With PBEsol, we obtain for La3AlC (Pm-3m) (+2.4% shear strain between [110] and [001]) a density of electronic states g(E) within roughly 0.2 eV on either side of the Fermi level of 0.793 states/eV per atom, an E_strain of 1.609 meV atom⁻¹ and a shear stress of 0.810 GPa.

With PBE, we obtain for Pb4SSeTe2 (#25) a calculated minimum direct band gap of 0.446 eV.

Calculations on CdHgSe2 (P-4m2) (on the lattice of CdHgS2) with PW91 (remark: without LO-TO splitting) yield a maximum zone-center phonon frequency (no LO-TO splitting) of 216 cm⁻¹.

With LDA, we obtain for ZnS (P63/mmc) (started as NiAs type) a mean atomic volume of 15.8 A^3/atom. Experiment gives ZnS (P63mc) a volume of 19.81 Å³/atom (diffraction).

With PBEsol, we obtain for rock-salt InN (uniaxially strained by +1.6% along [001]) a mean atomic volume of 13.0 A^3/atom. In experiments on unstrained InN (P63mc), the volume is 15.39 Å³/atom (diffraction).

Calculations on α-PbO2-type O2Ti (uniaxially strained by -0.5% along [001]) with Buckingham (force field) yield a mean atomic volume of 10.0 A^3/atom. In experiments on unstrained O2Ti (P42/mnm), the volume is 10.39 Å³/atom (diffraction).

With AM05, we obtain for L12 GeNi3 (pressurized to 4 GPa) (remark: doubtful) a density of electronic states g(E) within roughly 0.2 eV on either side of the Fermi level of 0.478 states/eV per atom.

Calculations on O2Si (#180) (ε_biax = +0.75% in the (10-10) plane) with SCAN (remark: doubtful) yield a hole effective mass (harmonic mean over directions) of 2.788 m0.

Calculations on Al9Co2Eu (#191) with PET-OMat-S (machine-learned potential) yield a mean atomic volume of 17.4 A^3/atom. Measurements on it find a volume of 17.40 Å³/atom (293 K, diffraction).

Calculations on rock-salt AgF (Fm-3m) with r²SCAN (remark: doubtful) yield a density of electronic states g(E) within roughly 0.2 eV on either side of the Fermi level of 0.094 states/eV per atom.

With PBE, we obtain for Fe13Sn3 (#221) (pressurized to 5 GPa) a calculated band gap E_g of 0.00 eV.

Calculations on AsMgO6V (#8) (pressurized to 3 GPa) with r²SCAN yield an a of 9.039 angstrom, a lattice constant b of 3.501 angstrom, a unit cell dimension c of 6.509 angstrom, a mass per unit volume of 4.273 g/cm³, a mean NN distance of 1.748 angstrom and a distance from arsenic to the closest atom in its first coordination shell of 1.685 angstrom.

Calculations on GaIn3O6 (#146) with HSE06@PBE yield a calculated band gap E_g of 3.15 eV.

With optB88-vdW, we obtain for Al2NP (P-6m2) (remark: doubtful: it relaxed to a cell whose proportions differ from the given one's by over 8%) a m_e* of 0.19 m0.

With GFN1-xTB (tight binding), we obtain for S2Ti (#164) (ε_biax = +3% in the (0001) plane) (remark: doubtful: it relaxed to a cell whose proportions differ from the given one's by over 8%; without LO-TO splitting) a maximum zone-center phonon frequency (no LO-TO splitting) of 301 cm⁻¹.

With rev-vdW-DF2, we obtain for a two-dimensional structure of SSeSn2 (-1.2% uniaxial strain along the shortest lattice vector) (remark: doubtful) a VBM depth below vacuum of 4.49 eV.

With PBEsol, we obtain for Fe4O11Sr4 (#65) (uniaxial [001] strain of -3%, laterally clamped) a magnetic moment of 0.72 μB/atom.

Calculations on PdSe (#186) with PBE yield a mass per unit volume of 6.769 g/cm³, a mean NN distance of 2.464 angstrom, an a of 3.821 angstrom, a unit cell dimension c of 7.194 angstrom and a shortest Pd nearest-neighbor distance of 2.464 angstrom. As measured, PdSe (P42/m) has a density of 7.8 g/cm³.

Calculations on GeHfO4 (#31) with PBEsol yield a hole effective mass (harmonic mean over directions) of 1.726 m0.

Calculations on a two-dimensional structure of Se8Sn2TiZr with PBEsol yield a VBM depth below vacuum of 5.85 eV.

Calculations on Br5ClCs2Pb2 (#42) (ε_biax = -2.4% in the (010) plane) with PBE0@PBE yield a calculated band gap E_g of 2.87 eV.

Calculations on Hf3ZrO8 (Pmm2) (+1% uniaxial strain along [001]) with LDA yield a m_e* of 0.92 m0.

With r2SCAN+D3(BJ), we obtain for Pt2S7SeSn2 (#8) (uniaxially strained by -1.5% along [100]) a d_max from Pt to its first coordination shell of 2.495 angstrom and a mean transverse normal strain of 0.373 %.

Calculations on anti-K2NiF4-type Ca4OSb2 (biaxially strained by +1.6% in the (001) plane, cell otherwise fixed) with CHGNet 0.3.0 (machine-learned potential) yield an E_strain of 3.145 meV atom⁻¹ and a mean in-plane stress (negative in compression) of 1.395 GPa.